{"compound": "Cr1 N2 Ta1", "space_group": "No. 25", "method": "PET-OMat-S (machine-learned potential)", "cell volume per atom [Å^3/atom]": 10}
{"compound": "Al1 Ga3 N2 P2", "space_group": "No. 35", "system": "+1.2% equibiaxial strain in (001)", "method": "MACE-MPA-0 (machine-learned potential)", "cell volume per atom [Å^3/atom]": 16}
{"compound": "Co1 Pd2 Ru1 Si8", "space_group": "No. 99", "method": "GGA-PBEsol", "cell volume per atom [Å^3/atom]": 15}
{"compound": "C1 Si3", "space_group": "No. 160", "method": "DFT-LDA", "cell volume per atom [Å^3/atom]": 14}
{"compound": "Co1 K1 O2", "space_group": "No. 67", "system": "+1% equibiaxial strain in (110)", "method": "GGA-PBEsol", "cell volume per atom [Å^3/atom]": 14, "experiment": "unstrained Co1 K1 O2 (P4/nmm): volume 14.36 Å³/atom (diffraction)"}
{"compound": "Cu1 Rh2", "space_group": "No. 140", "system": "+1.5% equibiaxial strain in (100)", "method": "MACE-MPA-0 (machine-learned potential)", "cell volume per atom [Å^3/atom]": 14}
{"compound": "Ga1 O4 Sc1 Zn1", "space_group": "No. 160", "method": "SevenNet-l3i5 (machine-learned potential)", "cell volume per atom [Å^3/atom]": 12}
{"compound": "Y4Sb2Te3", "space_group": "P-43m", "system": "at 8 GPa", "method": "GGA-PBE", "cell volume per atom [Å^3/atom]": 34}
{"compound": "Ba2 Bi2 O5", "space_group": "No. 14", "method": "SevenNet-l3i5 (machine-learned potential)", "cell volume per atom [Å^3/atom]": 20}
{"compound": "ordered W0.25Mo0.75S2", "space_group": "No. 25", "system": "+2.4% equibiaxial strain in (001)", "method": "PBE+D3(BJ)", "cell volume per atom [Å^3/atom]": 18}
{"compound": "lanthanum niobate", "space_group": "No. 88", "system": "+1% equibiaxial strain in (001)", "method": "PET-MAD-S 1.6+D3(BJ) (machine-learned potential)", "cell volume per atom [Å^3/atom]": 14, "experiment": "unstrained LaNbO4 (C2/c): volume 13.85 Å³/atom (diffraction)"}
{"compound": "tetragonal BiOI", "space_group": "P4/nmm", "method": "optB88-vdW", "cell volume per atom [Å^3/atom]": 26, "experiment": "volume 24.16 Å³/atom (diffraction)"}
{"compound": "BiSb3S2Te4", "space_group": "R3m", "system": "+1.2% biaxial strain in the (001) plane", "method": "PET-OMat-S+D3(BJ) (machine-learned potential)", "cell volume per atom [Å^3/atom]": 30}
{"compound": "BaMnAu2", "space_group": "P4/mmm", "system": "+0.5% biaxial strain in the (110) plane", "method": "SevenNet-0 (machine-learned potential)", "cell volume per atom [Å^3/atom]": 25}
{"compound": "Ga3 O6 Sc1", "space_group": "No. 8", "system": "-3.6% equibiaxial strain in (001)", "method": "GGA-PBEsol", "cell volume per atom [Å^3/atom]": 11}
{"compound": "Al3 As6 Ga1 In2", "space_group": "No. 8", "system": "+1% equibiaxial strain in (010)", "method": "GGA-PBE", "cell volume per atom [Å^3/atom]": 26}